crystal, space group, case, measured, method, remark, result
AlB3P4, R3m, -, -, LDA, -, density of states N(E) averaged over approximately EF ± 0.2 eV 0.123 states/eV per atom
B1 gallium phosphide, -, -, GaP (F-43m): volume = 20.24 Å³/atom (diffraction), PBEsol, -, cell volume per atom 16.5 Å³/atom
CsSrInBr6, "P312, trigonal", same cell size and shape as CsSrInCl6, -, r²SCAN, -, computed lowest direct band-gap energy E_dir 3.519 eV
Y2Ni2Te, "P-6m2, hexagonal", "biaxial ε∥ = -1%, (0001) plane", -, AM05, -, density of states N(E) averaged over approximately EF ± 0.2 eV 1.171 states/eV per atom
BaCdOSe, P63mc, -, -, r²SCAN, without LO-TO splitting, ω_max(Γ) 510 cm^-1
orthorhombic magnesium silicon nitride, "Pna2_1, orthorhombic", "biaxial ε∥ = -0.8%, (001) plane", "MgSiN2 (Pna21): smallest direct gap = 6.35 eV (film, optical transmittance)", M06-SX, -, computed lowest direct band-gap energy E_dir 6.481 eV
Cs3AsS3, "R3m, rhombohedral", -, -, PET-MAD-S 1.6+D3(BJ) (machine-learned potential), -, isotropic shear modulus μ (Hill approximation) 8.14 GPa; E_Hill 20.97 GPa; elastic modulus C11 23.20 GPa; elastic modulus C12 7.21 GPa; elastic modulus C13 13.69 GPa; elastic modulus C33 45.35 GPa
Zr3VC2N2, "P-6m2, hexagonal", -, -, PBEsol, -, cell volume per atom 11.2 Å³/atom
BaGe2Te3, "P-3m1, trigonal", -, -, revTPSS, -, enthalpy of formation -0.60 eV per atom
I-Cu2WS4, I-42m, -, "optical gap = 2.1 eV (roughly, at an unstated temperature, by diffuse reflectance, on a powder)", LDA, -, computed band gap 1.33 eV
RbCl2, I4/mmm, -, -, r²SCAN+D4, -, computed band gap 2.68 eV
ZrTiTe4, "C2/m, monoclinic", 1 GPa, -, rVV10, -, cell volume per atom 28.9 Å³/atom
SrCa2Sb2, "P-3m1, trigonal", same cell size and shape as SrCa2As2, -, PBEsol, -, computed lowest direct band-gap energy E_dir 1.548 eV
NbMo2C, "Cmcm, orthorhombic", -, -, HSE06, -, lowest zone-center optical phonon frequency (negative if imaginary) 94.73 cm^-1
SbRh3, "Pm-3m, cubic", -, -, r²SCAN, -, enthalpy of formation -0.27 eV per atom
InAlN2, "P3m1, trigonal", 4 GPa, -, r²SCAN, -, "lowest zone-center optical phonon frequency (negative if imaginary) 148.9 cm^-1; lattice thermal conductivity at room temperature, averaged over x, y and z 101.6 W/mK; lattice contribution to the thermal conductivity normal to the c axis at room temperature 111.4 W/mK; c-axis component of the lattice thermal conductivity tensor at room temperature 82.11 W/mK; isotopically pure lattice thermal conductivity κ_pure at room temperature, averaged over x, y and z 102.8 W/mK"